Compound & Symmetry & System & Theory & Remark & Result & measured \\
\hline
B20 PtAl(001) surface & P2$_1$3, #198 & 7.3 Å thick & r2SCAN & - & E$_{surf}$ 1.5 J/m² & - \\
Pt$_2$Te(10-11) surface & P6$_3$/mmc, #194 & 12.6 Å thick & r2SCAN & - & density of states N(E) averaged over approximately E$_F$ ± 0.2 eV 0.472 states/eV per atom & - \\
Sc3In2Al3N8 & P3m1 & neutral In vacancy (site 2 of 2), 48-atom cell, from the pure elements & LDA & doubtful: it includes the strain energy of another functional's geometry & E$_f$ 6.7 eV & - \\
Cd$_2$HgZn$_2$S$_5$ & Cm, #8 & - & HSEsol & - & calculated VBM–CBM gap 1.8 eV & - \\
Pb$_4$Sn$_3$S$_7$ & Imm2, #44 & neutral Sn-on-S antisite (Sn$_\text{S}$) (site 3 of 7), 28-atom cell, μ$_i$ = μ$_i$(pure element) & mBEEF & doubtful: it includes the strain energy of another functional's geometry & E$_f$ 2.5 eV & - \\
Ti$_2$MoAu(110) surface & Fm-3m, #225 & 8.9 Å thick & r²SCAN+SOC & doubtful: it includes the strain energy of another functional's geometry & E$_{surf}$ 2.1 J/m² & - \\
Pd$_4$Au$_3$Sn$_2$ & C2/m, #12 & - & PET-OMat-S (machine-learned potential) & - & formation energy from the elements -0.3 eV/atom & - \\
Ga2Te5 & I4/m & - & r2SCAN & - & cell length a 8.152 angstrom; c lattice constant 6.918 angstrom & a = 7.913, c = 6.848 Å (X-ray diffraction) \\
FeIr$_2$Rh(100) surface & I-4m2, #119 & 7.5 Å thick & r2SCAN & - & net magnetization 1.0 Bohr magnetons per atom & - \\
KNaLa2Sn4O12 & I4/mmm & - & r2SCAN & - & average volume per atom 13 Å³ per atom & - \\
BaCrO4 & Pnma & (100) surface, 4.5 Å film & PBEsol & - & IP 6.8 eV & - \\
In3Se2S & C2/m & P substituting for S, 1 in 6 & r²SCAN+rVV10+SOC & doubtful: it includes the strain energy of another functional's geometry & substitution energy 2.2 eV & - \\
GdFeO3-type YTiO$_3$ & - & W dopant on a Ti site (W$_\text{Ti}$), 1 out of 8 & r2SCAN & - & net magnetic moment of the simulation cell (spin only) 10 μ_B & - \\
ZrI2 & - & sheet & PBEsol & - & IP 4.1 eV & - \\
ordered Sn$_{0.25}$Si$_{0.25}$Ge$_{0.5}$(10-10) surface & P-3m1, #164 & H-passivated thin film, t = 7.1 Å & PBEsol & - & E$_{vac}$ − E$_{CBM}$ 3.9 eV & - \\
ordered CuIn$_{1.5}$Ga$_{0.5}$ & P-4m2, #115 & Ag dopant on an In site (Ag$_\text{In}$) (site 2 of 3), 1 out of 12 & r²SCAN+SOC & doubtful & substitution energy 0.3 eV & - \\
HgAlSCl & P3m1 & Ag substituting for Hg, 1 in 9 & LDA & - & calculated largest energy gap near the Fermi level 0.601 eV; calculated E$_{LUMO}$ − E$_{HOMO}$ 0.000 eV & - \\
Ca$_6$VS$_8$ & Fm-3m, #225 & - & PBEsol & - & density of states N(E) averaged over approximately E$_F$ ± 0.4 eV 0.270 states/eV per atom; spin polarisation in the vicinity of the Fermi level 98.33 %; max. atomic spin moment m$_s$ 1.020 μ_B & - \\
Hf$_4$ZnInC$_2$ & P-6m2, #187 & neutral Zn-on-Hf antisite (Zn$_\text{Hf}$) (site 1 of 2), 32-atom cell, μ$_i$ = μ$_i$(pure element) & BEEF-vdW & doubtful: it includes the strain energy of another functional's geometry & E$_f$ 3.2 eV & - \\
La$_2$MnPt$_3$As$_4$ & P-4m2, #115 & neutral As monovacancy (V$_\text{As}$) (site 3 of 3), 30 atoms per supercell & HISS & not the ground state & density of states N(E) averaged over approximately E$_F$ ± 0.4 eV 0.252 states/eV per atom; spin polarisation in the vicinity of the Fermi level 0.18 %; net magnetic moment of the simulation cell (spin only) 14.28 μ_B; max. atomic spin moment m$_s$ 4.498 μ_B & - \\
ordered Mg$_{0.5}$Zn$_{0.5}$Sc(110) surface & P4/mmm, #123 & 9.4 Å thick & r2SCAN & - & average nearest-neighbor distance ⟨d$_{NN}$⟩ 2.902 angstrom; slab thickness between the outermost nuclei 7.105 angstrom; shortest interatomic distance d$_{min}$ 2.834 angstrom & - \\
SnSi$_4$C & Imm2, #44 & - & LDA & - & density of states N(E) averaged over approximately E$_F$ ± 0.4 eV 0.158 states/eV per atom & - \\
B$_7$P$_4$AsSb$_2$ & Cm, #8 & neutral Sb monovacancy (V$_\text{Sb}$) (site 1 of 2), 28 atoms per supercell & r2SCAN & - & calculated E$_{LUMO}$ − E$_{HOMO}$ 0.000 eV & - \\
CsO$_3$Br(11-20) surface & R3m, #160 & 9.7 Å thick & HISS+SOC & - & calculated VBM–CBM gap 6.8 eV & - \\
Sn$_2$TiTe$_3$Se$_3$ & P1, #1 & - & rev-vdW-DF2 & - & average volume per atom 28 Å³ per atom & - \\
Sr$_2$As(100) surface & I4/mmm, #139 & 7.1 Å thick & PET-OMat-S (machine-learned potential) & - & E$_{surf}$ 0.4 J/m² & - \\
Pd$_4$AgHg$_2$ & Immm, #71 & - & r2SCAN & - & compression modulus 138 GPa & - \\
Na$_4$Zn$_2$TiSnS$_2$Se$_6$ & Cm, #8 & - & PBEsol & - & average volume per atom 24 Å³ per atom & - \\
Sc$_2$RuAl$_3$(10-10) surface & P6$_3$/mmc, #194 & 9.1 Å thick & HSE06 & - & calculated VBM–CBM gap 0.0 eV & - \\
WMn$_2$Ga & Fm-3m, #225 & - & PBEsol & - & cell length a 5.834 angstrom; crystal density 12.16 g cm⁻³; average nearest-neighbor distance ⟨d$_{NN}$⟩ 2.526 angstrom; shortest interatomic distance d$_{min}$ 2.526 angstrom & - \\
Ga4P3Sb & Amm2 & - & PBEsol & - & calculated E$_{LUMO}$ − E$_{HOMO}$ 0.050 eV & - \\
BeZnTe$_2$ & I-42d, #122 & - & HSE06 & - & calculated largest energy gap near the Fermi level 2.792 eV; calculated E$_{LUMO}$ − E$_{HOMO}$ 2.792 eV & - \\